DFT results

| crystal | space group | system | theory | remark | result | expt. |
|---|---|---|---|---|---|---|
| trigonal NaAgCl₂ | P3̄m1, No. 164 | -2.25% biaxial strain in the (0001) plane, other dimensions held | HSE06@PBE | - | computed direct gap Eg,dir 3.151 eV | - |
| cubic ruthenium metal (Ru) | Fm3̄m, No. 225 | - | r2SCAN+rVV10 | - | bulk modulus B0 343 GPa | Ru (P63/mmc): bulk modulus 320.8 GPa (298 K, isothermal) |
| trigonal ordered Hg₀.₂₅Cd₀.₇₅S₀.₇₅Se₀.₂₅ | P3m1, No. 156 | - | SevenNet-0 (machine-learned potential) | - | mean atomic volume 27 A^3/atom | - |
| monoclinic Zr₂As₃PS₁₂ | Pm, No. 6 | +1.5% shear strain between [001] and [010] | LDA | - | computed Eg 0.8 eV | - |
| trigonal HfTi₂N₃ | P3̄m1, No. 164 | +1.6% biaxial strain in the (11-20) plane | MACE-MPA-0 (machine-learned potential) | - | ΔE vs. the undeformed cell 7.787 meV/atom; mean in-plane stress σ∥ (positive = tensile) 7.390 GPa | - |
| AgScF4 | R-3m | - | rSCAN | - | formation enthalpy -3.2 eV/atom | - |
| tetragonal MoFeCo₃Cu₃ | P4̄m2, No. 115 | - | PBEsol | - | D(E) averaged from about 0.2 eV below to about 0.2 eV above EF 1.010 states/eV per atom; near-EF spin polarization -32.64 %; maximum site-projected spin moment 2.772 μB | - |
| trigonal RuCoNiSi₆ | P3m1, No. 156 | - | SevenNet-l3i5 (machine-learned potential) | - | mean atomic volume 14 A^3/atom | - |
| Sn2SbTaO6 | Amm2 | - | PBE | doubtful: it includes the strain energy of another functional's geometry | formation enthalpy -1.7 eV/atom | - |
| rhombohedral AgAu | R3̄m, No. 166 | - | PET-OMat-S (machine-learned potential) | - | mean atomic volume 18 A^3/atom | - |
| GaBGeO | P3m1 | at 10 GPa | PBEsol | - | computed Eg 0.0 eV | - |
| rhombohedral ordered ZnS₀.₅Se₀.₅ | R3m, No. 160 | - | PBEsol | - | computed direct gap Eg,dir 1.415 eV | - |
| tetragonal BaPbSn₂O₆ | P4/mmm, No. 123 | - | revPBE+D3 | - | CBM effective mass 0.21 mₑ | - |
| orthorhombic Ag₆ZnSn | Pmm2, No. 25 | - | PBEsol | - | lowest zone-center optical phonon frequency (negative if imaginary) 65.94 1/cm | - |
| rhombohedral ordered Hf₀.₇₅Ti₀.₂₅W₂ | R3m, No. 160 | - | PBEsol | - | D(E) averaged from about 0.4 eV below to about 0.4 eV above EF 0.477 states/eV per atom | - |
| trigonal Ge₄SiC₃ | P3m1, No. 156 | - | GFN1-xTB (tight binding) | - | mean atomic volume 16 A^3/atom | - |
| monoclinic ordered Mg₀.₂₅Cd₀.₂₅Zn₀.₅S | Pm, No. 6 | - | RPBE+D3 | - | reciprocal of the direction-averaged inverse hole effective mass 0.550 mₑ | - |
| CuZnO2 | P3m1 | - | PBEsol | - | formation enthalpy -0.9 eV/atom | - |
| 3R-MoS2 | R3m | -0.5% biaxial strain in the (0001) plane | LDA | - | computed direct gap Eg,dir 1.829 eV | - |
| spinel MnNi₂O₄ | - | - | SevenNet-l3i5 (machine-learned potential) | not the ground state | mean atomic volume 10 A^3/atom | - |
| wurtzite ZnS | P63mc | -1.5% biaxial strain in the (0001) plane | PBE | - | ΔE vs. the undeformed cell 4.476 meV/atom; mean in-plane stress σ∥ (positive = tensile) -2.254 GPa | - |
| h-BN | P63/mmc | +2% uniaxial strain along [11-20] | GFN1-xTB (tight binding) | - | computed Eg 3.3 eV | unstrained BN (hexagonal, P63/mmc): band gap 6.0 eV |
| tetragonal ordered Mg₀.₅Zn₂.₅Sb₂ | P4̄2m, No. 111 | at 1.5 GPa | SevenNet-0 (machine-learned potential) | - | mean atomic volume 26 A^3/atom | - |
| hexagonal LaFe₃Sn₂ | P6/mmm, No. 191 | on the lattice of LaRu3Sn2 | PBE | - | D(E) averaged from about 0.2 eV below to about 0.2 eV above EF 0.987 states/eV per atom; near-EF spin polarization -18.11 %; maximum site-projected spin moment 2.390 μB | - |
| rhombohedral InGa₄AlP₆ | R3, No. 146 | +1% biaxial strain in the (0001) plane | PBEsol | - | mean atomic volume 21 A^3/atom | - |
| EuH2 | Fm-3m | - | PBEsol | - | computed Eg 0.0 eV | EuH2 (Pnma): band gap 1.85 eV (optical absorption) |
| rhombohedral ordered CdSe₀.₅Te₀.₅ | R3̄m, No. 166 | - | PBEsol | - | unit-cell parameter a 4.093 Å; c lattice constant 20.43 Å; density ρ 7.253 g/cm3; ⟨dNN⟩ 2.879 Å | - |
| hexagonal MoSSe | P6̄m2, No. 187 | +0.75% biaxial strain in the (0001) plane | PBE+D3(BJ) | - | ΔE vs. the undeformed cell 1.400 meV/atom; mean in-plane stress σ∥ (positive = tensile) 1.831 GPa | - |
| rhombohedral ordered Sn₀.₂₅Si₀.₂₅Ge₀.₅ | R3m, No. 160 | -1% biaxial strain in the (10-10) plane | PBEsol | - | c lattice constant 20.06 Å; density ρ 4.949 g/cm3; ⟨dNN⟩ 2.451 Å; shortest Ge nearest-neighbour distance 2.381 Å; distance from germanium to the furthest atom in its first coordination sphere 2.625 Å; ε⊥ (normal to the (101̄0) plane) 0.654 % | - |
| tetragonal RhCoAl₂ | P4/mmm, No. 123 | - | r2SCAN | - | formation enthalpy -0.9 eV/atom | - |
| monoclinic H₂InCrO₄ | Pm, No. 6 | - | PBE | doubtful | CBM effective mass 1.74 mₑ | - |
| orthorhombic ordered Sn₀.₂₅Si₀.₇₅ | Fmm2, No. 42 | +3.6% shear strain between [100] and [001] | GFN1-xTB (tight binding) | without LO-TO splitting | highest Γ-point phonon frequency 474 1/cm | - |